First-principles data

DFT-PBEsol predicts that sodium yttrium bromide (Na3YBr6) (space group Fm-3m, #225) has a CBM effective mass of 0.41 m_0.

DFT-PBEsol gives smithsonite (ZnCO3) (space group R-3c) (-3% biaxial strain in the (10-10) plane) a harmonic mean of the directional hole effective masses of 1.520 m_0, an E_strain of 13.38 meV/atom and an average of the two in-plane principal stresses (tension taken as positive) of -7.271 GPa.

DFT-r2SCAN gives FeSnGe (space group Ima2, #46) (spins alternating (001) planes) (remark: doubtful: it includes the strain energy of another functional's geometry) a relative energy vs. the run started from ferromagnetic order of -67.08 meV per Fe atom.

DFT-PBE predicts that K2Ge2Se5 (space group P21/m) has a lattice parameter along the a axis of 10.05 Å, a lattice parameter b of 12.02 Å, a c-axis length of 10.32 Å, a density of 3.294 g/cm³, an average nearest-neighbour interatomic distance of 2.568 Å and a lattice angle β of the conventional cell of 90.87 degrees. In experiments on K2Ge2Se5 (P21/m), a = 10.202, b = 11.544, c = 9.806 Å (on the paper's own axes). In experiments on K2Ge2Se5 (monoclinic, second modification), the density is 3.669 g/cm³ (100 K, X-ray density).

DFT-HSE06 gives a 2D sheet of MoWS4 (-0.5% biaxial strain in its plane) a calculated minimum direct energy gap of 2.301 eV.

PBE+D3 predicts that Al8C3Si3 (space group C2/m) (remark: doubtful: it includes the strain energy of another functional's geometry) has a ΔE_f of 0.18 eV per atom.

DFT-PBEsol gives Zr3CN2 (space group Immm, #71) (+2% uniaxial strain along [001], other dimensions held) a calculated VBM–CBM gap of 0.00 eV.

HSEsol gives AlGa2In3P6 (space group C2, #5) a calculated minimum direct energy gap of 2.004 eV.

DFT-PBEsol gives titanium orthosilicate (TiSiO4) (space group F-43m, #216) (remark: doubtful) a harmonic mean of the directional hole effective masses of 1.633 m_0.

SevenNet-0+D3(BJ) (machine-learned potential) gives HfSnSi2O8 (space group Imm2, #44) a V/N of 10.1 Å³ per atom.

rev-vdW-DF2 gives Ge2SbAlTe5 (space group P3m1) (P3m1 order with 40% unlike pairs) a density of states N(E) averaged over approximately E_F ± 0.4 eV of 0.194 states/eV per atom and a relative energy taking the P3m1 atomic ordering with 20% unlike-species pairs as zero of 10.05 meV/atom.

DFT-r2SCAN gives SnIn5AgCu (space group P4mm, #99) (at 1.5 GPa) a lattice parameter along the a axis of 3.165 Å, a c-axis length of 17.68 Å, a density of 8.104 g/cm³, an average nearest-neighbour interatomic distance of 2.974 Å, a shortest Cu–neighbor distance in the first coordination shell of 2.806 Å and a longest Cu bond length in the first coordination shell of 2.810 Å.

PBE+rVV10L gives Sn2SSe3 (space group P3m1, #156) (remark: doubtful: it includes the strain energy of another functional's geometry) a ΔE_f of -0.37 eV per atom.

PBEsol+D3 predicts that AlIn2Cu3O6 (space group C2/m, #12) has a calculated VBM–CBM gap of 0.66 eV.

DFT-PBEsol predicts that Ti4C3N (space group Pm-3m) (on the lattice of Zr4C3N) has an average nearest-neighbour interatomic distance of 2.320 Å and an avg. NN distance at the Ti site (6 neighbors) of 2.320 Å.

DFT-PBEsol predicts that B11 AgZr (space group P4/nmm, #129) has a density of states N(E) averaged over approximately E_F ± 0.2 eV of 0.562 states/eV per atom and a mean Fermi speed of 4.778 10⁵ m/s.

PET-OMat-S (machine-learned potential) predicts that R8 germanium (space group R-3, #148) has an E − E(P43212) of -5.71 meV/atom.

DFT (LDA) predicts that Cr2OSe (space group P-4m2, #115) (spins ferromagnetic) has a near-E_F spin polarization of 30.16 % and a maximum local spin moment of 2.138 Bohr magnetons.

DFT-PBE predicts that TiZrBa2O6 (space group P4/mmm, #123) (+2% biaxial strain in the (001) plane) has an out-of-plane strain normal to (001) of -1.199 %.

DFT-PBEsol gives wurtzite gallium phosphide (+1.5% biaxial strain in the (0001) plane) (remark: without LO-TO splitting) a highest optical phonon frequency at Γ of 361 cm^-1. As measured, unstrained GaP (F-43m) has a highest zone-centre phonon of 364.8 cm⁻¹ (far-infrared ellipsometry).

DFT-HSE06 gives willemite-II Si3N4 (space group I-43d) a calculated minimum direct energy gap of 5.667 eV. As measured, Si3N4 (c (cubic), Fd-3m) has a band gap of 4.8 eV.

DFT-PBEsol gives AlScLa2O6 (space group P4/mmm, #123) an elastic modulus C13 of 99.39 GPa, an elastic modulus C33 of 367.9 GPa and an elastic modulus C44 of 30.14 GPa.

rVV10 predicts that SnCdO2 (space group P4/nmm, #129) (at 0.5 GPa) has a calculated VBM–CBM gap of 1.07 eV.

MACE-MPA-0 (machine-learned potential) gives Pb2BiTaO6 (space group Amm2) (+0.5% biaxial strain in the (001) plane) an E_strain of 0.296 meV/atom and an average of the two in-plane principal stresses (tension taken as positive) of 0.532 GPa.